Calculated properties

With DFT (r2SCAN), we obtain for LiBaP (space group P63/mmc) a shear modulus of 31 GPa and an E-modulus of 75 GPa.

Calculations on LaZrSbO6 (space group P312) with DFT (r2SCAN) yield a mean atomic volume of 15 Å^3/atom.

Calculations on the (001) surface of α-Cs2MoO4 (space group Pnma) with DFT (r2SCAN) yield an ionization potential (IP) of 5.7 eV.

With r2SCAN+rVV10, we obtain for ordered In0.5Al0.5Sb (space group P-4m2) a shear modulus of 27 GPa and an E-modulus of 68 GPa.

Calculations on beryllium arsenide (space group Ia-3) (without spin polarization) with rev-vdW-DF2 yield a mean atomic volume of 15 Å^3/atom.

With r2SCAN, for its lowest face, we obtain for Ti6CSe2 (space group C2/m) a surface energy of 1.16 J m-2 and a Φ of 4.02 eV.

With DFT (r2SCAN), we obtain for the (211) surface of CdZnGe2P4 (space group I-4) a surface energy per unit area of 0.9 J m-2.

Calculations on IrAsTe (space group P213) with DD-r2SCANH with spin-orbit coupling yield a calculated energy gap of 1.3 eV.

Calculations on ordered InSe0.75S0.25 (space group P63mc) with r2SCAN+rVV10 yield a shear modulus of 16 GPa and an E-modulus of 40 GPa.

With DFT (r2SCAN), we obtain for Heusler Ru2NbAl(211) a WF of 4.0 eV.

Calculations on the (021) surface of ZrGe2 (space group Cmcm) with DFT (r2SCAN) (remark: on (021), next to Ge and Zr) yield a r2SCAN E_act for H2_ads dissociation of 0.45 eV, a r2SCAN E_act for surface dissociation of H2 (gas-phase initial state) of 0.34 eV, an adsorption energy ΔE_ads of H2 dissociated into neighboring fragments, calculated with r2SCAN of -0.21 eV and a r2SCAN transition-state energy for H2 dissociation of 0.34 eV.

With DFT (r2SCAN), we obtain for Nd2Hg7 (space group P-3m1) a formation energy of -0.4 eV per atom.

With the study of a defect (r2SCAN, against HSE06's band edges), we obtain for a Mg_i center in Ag2MgGeO4 (space group I-4) a mid-gap defect formation energy in the most favourable chemical-potential limit of 2.63 eV and a formation energy of the interstitial with the Fermi level at midgap, referenced to the pure element of -3.25 eV.

With DFT (r2SCAN), we obtain for CaCo2As2 (space group I4/mmm) a largest atom-resolved magnetic moment of 0.86 μ_B, a magnetisation μ_0M of 0.24 T, a modulus of the electron spin polarization P(E_F) of 16 % and a magnetic energy difference ΔE = E_other − E_FM (lowest-energy other order) of 9 meV per magnetic atom. Experimentally, it has an ordered moment of 0.37 μB (for Co, 10 K, saturation magnetisation).

With DFT (r2SCAN), we obtain for the (110) surface of Ag3Au4 (space group Immm) a WF of 4.8 eV.

Calculations on Mn3Co4Sn (space group I4/mmm) with DFT (r2SCAN) yield a v_F (rms) of 2.19 10⁵ m/s, a ħω_p,a of 2.76 eV, a plasma frequency for light polarized along b of 2.76 eV and a plasma frequency along the c axis of 3.00 eV.